Simulation summary

- wurtzite Si<sub>0.5</sub>Ge<sub>0.5</sub>: SevenNet-0 (machine-learned potential) formation energy 0.00 eV atom⁻¹
- cubic K<sub>2</sub>SiF<sub>6</sub> (#225): PET-MAD-S 1.6 (machine-learned potential) volume per atom 14.5 Å³/atom [measured: volume = 14.47 Å³/atom (diffraction)]
- KNaAg2Se2 (Cm): PBE+D3 (remark: doubtful: it includes the strain energy of another functional's geometry) formation energy -0.62 eV atom⁻¹
- NaCrSe<sub>2</sub> (#166), neutral sodium vacancy (V<sub>Na</sub>), simulation box of 28 atoms: r²SCAN+rVV10 (remark: doubtful: the moment doesn't fit the electron count, so bands are partly filled on this k-mesh) net magnetic moment of the simulation cell (spin only) 20.15 μB, largest local magnetic moment (spin contribution) 3.134 μB
- wurtzite ZnTe, (11-20) surface, 4.3-Å-thick slab: HSE06@PBE theoretical bandgap 3.48 eV [measured: ZnTe (P63mc): optical gap = 3.13 eV (nanostructure, 1.5 nm, (11-20) face, UV-Vis absorption)]
- Nb<sub>2</sub>GeS (#44), (010) surface, 6.9-Å-thick slab: PBE (remark: doubtful: it includes the strain energy of another functional's geometry) surface energy σ 2.10 J/m^2
- ZrTaNb2N4 (P-6m2), neutral H interstitial, 32-atom cell, from the pure elements: r2SCAN formation enthalpy 0.58 eV
- Sn2S3Te (Imm2), (110) surface, 10.9 Å film: PBE ionization potential 5.53 eV
- rock salt ScN, (001) surface, 13.6-Å-thick slab: PBE+D2 (remark: doubtful: it includes the strain energy of another functional's geometry) surface energy σ 1.58 J/m^2
- RuIr (#166), neutral ruthenium antisite on the iridium site (Ru<sub>Ir</sub>), simulation box of 32 atoms: PBE electronic density of states near the Fermi level (within about 0.4 eV) 0.982 states/eV per atom
- CuBi2 (I4/mcm), (101) surface, 4.4 Å film: LDA (remark: doubtful: it includes the strain energy of another functional's geometry) surface energy σ 0.47 J/m^2
- SnCuO2 (P4mm): r²SCAN+D3(BJ) volume per atom 16.0 Å³/atom